## RbAl(SO4)2 in P-3
r²SCAN results
shear modulus μ: 32 GPa
modulus of elasticity: 72 GPa

## Sc2Co5AlB2 in P4/mbm
r²SCAN results
shear modulus μ: 124 GPa
modulus of elasticity: 303 GPa

## CuAg5 in P4/mmm
r²SCAN results
shear modulus μ: 29 GPa
modulus of elasticity: 81 GPa

## CoSi2 in I4/mcm
r²SCAN results
shear modulus μ: 111 GPa
modulus of elasticity: 279 GPa
lab value: CoSi2 (Fm-3m): Young's modulus = 160 GPa

## Pb2MgWO6 in Fm-3m
r²SCAN results
shear modulus μ: 72 GPa
modulus of elasticity: 185 GPa

## Li2LaZn2Si2 in R-3m
r²SCAN results
shear modulus μ: 53 GPa
modulus of elasticity: 120 GPa

## Tl3BS3 in P21/m
r2SCAN+rVV10 results
shear modulus μ: 9 GPa
modulus of elasticity: 23 GPa

## kusachiite (Bi2CuO4)
r²SCAN results
shear modulus μ: 28 GPa
modulus of elasticity: 73 GPa

## CuAu-I-type MnPd
r²SCAN results
shear modulus μ: 73 GPa
modulus of elasticity: 188 GPa

## Ti2Re in I4/mmm
PBEsol results
shear modulus μ: 45 GPa
modulus of elasticity: 123 GPa

## wurtzite InN in P63mc
r²SCAN results
shear modulus μ: 57 GPa
modulus of elasticity: 150 GPa

## CuNi2Te4 in Fd-3m
r²SCAN results
shear modulus μ: 27 GPa
modulus of elasticity: 72 GPa

## MgZn3O4 in Pm-3m
r²SCAN results
shear modulus μ: 88 GPa
modulus of elasticity: 229 GPa

## Ta2MnFe3 in P63/mmc
PBEsol results
shear modulus μ: 116.9 GPa
modulus of elasticity: 303 GPa

## CaIn2Cl4 in Pbam
r²SCAN results
shear modulus μ: 8 GPa
modulus of elasticity: 19 GPa

## CoNi3Si4 in P21/m
r²SCAN results
shear modulus μ: 90 GPa
modulus of elasticity: 234 GPa

## thortveitite-type Sc2Si2O7
r²SCAN results
shear modulus μ: 78.3 GPa
modulus of elasticity: 204 GPa
lab value: Young's modulus = 229 GPa (beta (type C), ceramic, 300 K, nanoindentation)

## Zr2Rh6B in Fm-3m
r²SCAN results
shear modulus μ: 110 GPa
modulus of elasticity: 285 GPa

## orthorhombic YF3 in Pnma
r²SCAN results
shear modulus μ: 56 GPa
modulus of elasticity: 145 GPa

## LiSrP3O9 in P-1
r2SCAN+rVV10 results
shear modulus μ: 33 GPa
modulus of elasticity: 83 GPa

## Ca2AsI in R-3m
r2SCAN+rVV10 results
shear modulus μ: 23 GPa
modulus of elasticity: 57 GPa

## Cu3AsS4 in Pmn21
r²SCAN results
shear modulus μ: 37 GPa
modulus of elasticity: 96 GPa
lab value: Cu3AsS4 (phase not stated): shear modulus = 47.5 GPa (298 K, ultrasound), Young's modulus = 132 GPa (298 K)

## BaAg2S2 in P-3m1
r2SCAN+rVV10 results
shear modulus μ: 19 GPa
modulus of elasticity: 52 GPa

## LiGaSnSe4 in I-4
r2SCAN+rVV10 results
shear modulus μ: 16 GPa
modulus of elasticity: 41 GPa

## LaNi2GeH in Cmcm
r²SCAN results
shear modulus μ: 50 GPa
modulus of elasticity: 131 GPa

## Hf2Mn3Ge in P63/mmc
r²SCAN results
shear modulus μ: 92 GPa
modulus of elasticity: 210 GPa

## MnPt4 in I4/m
r²SCAN results
shear modulus μ: 73 GPa
modulus of elasticity: 199 GPa

## Hg3CdS4 in I-42m
r2SCAN+rVV10 results
shear modulus μ: 14 GPa
modulus of elasticity: 38 GPa

## Sb2TeI in R-3m
r2SCAN+rVV10 results
shear modulus μ: 13 GPa
modulus of elasticity: 32 GPa

## RbAuTe in P63/mmc
r2SCAN+rVV10 results
shear modulus μ: 18 GPa
modulus of elasticity: 45 GPa

## TiPd6Cu in P4/mmm
r²SCAN results
shear modulus μ: 62 GPa
modulus of elasticity: 168 GPa

## delafossite YCuO2 in R-3m
r²SCAN results
shear modulus μ: 36 GPa
modulus of elasticity: 100 GPa